Simulation summary

compound; symmetry; case; functional; remark; result; experiment
tetragonal MgScTi; I4mm; -; PET-MAD-S 1.6 (machine-learned potential); -; bulk modulus K 57 GPa; -
cubic TiMnCoSn; F-43m; +3% equibiaxial strain in (001); r²SCAN; -; "density 8.188 g/cm3; average nearest-neighbor distance 2.645 angstrom; min. Mn–1NN distance 2.645 angstrom; largest Mn–ligand distance in the first coordination shell 2.645 angstrom; strain component in the direction normal to (001) -1.865 %"; -
monoclinic HgIn₂SnI₄; C2/m; -; MACE-MPA-0 (machine-learned potential); -; θD from the mean sound velocity 95.96 K; -
orthorhombic InNbO₄; Pnc2; +1.2% equibiaxial strain in (001); PET-OMat-S (machine-learned potential); -; V/N 12.9 A^3/atom; unstrained InNbO4 (P2/c): volume 11.96 Å³/atom (diffraction)
trigonal Sn₃S₂Se₄; P3m1; -; rVV10; -; theoretical minimum vertical band gap 0.566 eV; -
orthorhombic YNiB₂; Amm2; under uniaxial strain of +2.25% in the [100] direction; r²SCAN+rVV10; -; V/N 13.7 A^3/atom; -
CdHgS2; I-42d; +1.5% biaxial strain in the (100) plane, other dimensions held; HSE06; -; theoretical band gap Eg 1.13 eV; -
tetragonal Sc₂TiGa; P4/mmm; -; PBEsol; -; bulk modulus K 84 GPa; -
rhombohedral Ag₂SnGeBr₆; R3; under uniaxial strain of -3% in the [0001] direction; HSE06; doubtful: two programs disagree under PBEsol; largest Br–ligand distance in the first coordination shell 3.428 angstrom; -
wurtzite BeO; P63mc; +1% biaxial strain in the (10-10) plane; HSE06; -; theoretical band gap Eg 9.40 eV; unstrained BeO (P63mc): band gap 10.6 eV
tetragonal VNb₂; I4/mmm; -; PBEsol; -; bulk modulus K 183 GPa; -
monoclinic Pt₃TeS₅; Cm; under uniaxial strain of +1.5% in the [010] direction; r²SCAN; -; density of electronic states g(E) within roughly 0.2 eV on either side of the Fermi level 0.100 states/eV per atom; -
monoclinic HfZr₂GeO₈; P2/m; -; HSE06; -; theoretical minimum vertical band gap 4.051 eV; -
triclinic CF₅NS₂; P-1; external pressure of 3 GPa; HSE06+D3(BJ); -; lowest optical-branch frequency at the BZ center (negative for an imaginary mode) 50.95 cm^-1; -
tetragonal BiTe₃; P4/mmm; -; LDA; -; V/N 31.1 A^3/atom; -
Ca2ZnSi; Amm2; -; PBEsol; -; V/N 24.4 A^3/atom; -